Calculated properties

Bi2Ge3O9 (No. 176) by r²SCAN+D3 -> bulk modulus 56 GPa
GaNb4S8 (No. 216) by revPBE -> formation energy -0.96 eV per atom
gamma-Ge3N4, at the r2SCAN geometry by G₀W₀@PBE -> calculated band gap 3.38 eV
BaHgS2 (No. 26) by vdW-DF3-opt2 -> lattice constant a 4.213 Å, lattice constant b 14.348 Å, lattice constant c 7.318 Å [lab value: a = 4.217, b = 14.409, c = 7.335 Å (296 K, diffraction, on the paper's own axes)]
chalcostibite CuSbS2 by revPBE+D3 -> highest phonon at Γ with LO-TO splitting 364 cm⁻¹
alpha-CsCl (Pm-3m) by vdW-DF2 -> formation energy -2.25 eV per atom [lab value: formation enthalpy = -433 kJ/mol (CsCl type, 298 K)]
LaFe4Sb12 (Im-3) by r²SCAN+D4 -> lattice constant a 9.131 Å [lab value: a = 9.139 Å (filled skutterudite)]
PrAlO3 (R-3c) by r²SCANh -> electronic permittivity 4.13
Yb2CdS4 thiospinel by RPBE (remark: in its own antiferromagnetic order) -> net magnetic moment 0.00 μB per atom
delafossite AgGaO2 (No. 166) by r2SCAN meta-GGA -> isotropic shear modulus 48.4 GPa, isotropic Young's modulus 132 GPa, isotropic Poisson's ratio 0.362, elastic constant C11 256 GPa, elastic constant C12 94.2 GPa, elastic constant C13 80.1 GPa
CdSb (No. 61), using the r2SCAN-rVV10 relaxed structure by r2SCAN meta-GGA -> electronic permittivity 20.4
B2 CsBr by revPBE+D3 -> elastic constant C33 26.2 GPa, elastic constant C44 6.0 GPa, elastic constant C66 6.0 GPa [lab value: C44 = 7.5 GPa (CsCl structure, single crystal, 298 K, adiabatic, ultrasonic)]